First-principles data

LuC2 in C2/m
functional: HSE06
cell volume per atom: 12.4 Å^3/atom

NbCr$_2$TiO$_8$ in No. 21, at 1.5 GPa
functional: MACE-MPA-0 (machine-learned potential)
cell volume per atom: 11.9 Å^3/atom

TlK$_2$As in No. 38
functional: r2SCAN
cell volume per atom: 36.1 Å^3/atom

SnCoH$_6$ in No. 148
functional: PBEsol
cell volume per atom: 7.5 Å^3/atom

Ga$_5$CoY in No. 123, +2.25% biaxial strain in the (001) plane
functional: r2SCAN
cell volume per atom: 17.4 Å^3/atom

Al$_2$TiLa$_3$O$_9$ in No. 164
functional: r2SCAN
cell volume per atom: 11.3 Å^3/atom

Ti$_3$Y$_5$N$_8$ in No. 139, C2/m order with 58% unlike pairs
functional: PBEsol
cell volume per atom: 12.3 Å^3/atom

Co$_2$ZrEr in No. 225, +3% biaxial strain in the (110) plane
functional: PBEsol
cell volume per atom: 16.7 Å^3/atom

C3H5AuFN in P2_1/m
functional: r2SCAN+D4+SOC
cell volume per atom: 10.4 Å^3/atom

Cu$_3$MoTi$_3$ in No. 160, at 1.5 GPa
functional: r2SCAN
cell volume per atom: 14.5 Å^3/atom

PtNbS$_2$TeSe in No. 1, P1 order with 80% unlike pairs
functional: rev-vdW-DF2
cell volume per atom: 21.6 Å^3/atom

Al$_2$Mo in No. 139
functional: MS-B86bl
cell volume per atom: 15.4 Å^3/atom

Ga$_4$CdS$_7$ in No. 15
functional: r2SCAN
cell volume per atom: 22.9 Å^3/atom

RuCr$_3$Mo$_2$Mn$_2$ in No. 47
functional: MACE-MPA-0 (machine-learned potential)
cell volume per atom: 13.5 Å^3/atom

MnIr2Ge in Fm-3m
functional: PBEsol
cell volume per atom: 13.9 Å^3/atom

WMg$_6$O$_8$ in No. 225
functional: MACE-MPA-0 (machine-learned potential)
cell volume per atom: 10.7 Å^3/atom

ordered GaSb$_{0.25}$As$_{0.75}$ in No. 8
functional: r2SCAN
cell volume per atom: 24.2 Å^3/atom

GaIn$_5$Sb$_6$ in No. 21, +2% biaxial strain in the (010) plane
functional: PBEsol
cell volume per atom: 34.2 Å^3/atom

ZnCu$_2$GeTe$_4$ in No. 121, -0.5% biaxial strain in the (110) plane
functional: PET-OMAD-S (machine-learned potential)
cell volume per atom: 26.6 Å^3/atom

C4H5IN2O in P-1
functional: rVV10
cell volume per atom: 11.7 Å^3/atom
lab value: volume = 12.42 Å³/atom (296 K, diffraction)

BiScBa$_2$O$_6$ in No. 148
functional: TPSS
cell volume per atom: 14.9 Å^3/atom

InSc$_2$O in No. 166
functional: r2SCAN
cell volume per atom: 16.8 Å^3/atom

AlIn$_5$P$_5$Sb in No. 156
functional: PET-OMat-S (machine-learned potential)
cell volume per atom: 26.9 Å^3/atom

CuNi$_2$Ir$_3$ in No. 156
functional: MACE-MPA-0 (machine-learned potential)
cell volume per atom: 13.1 Å^3/atom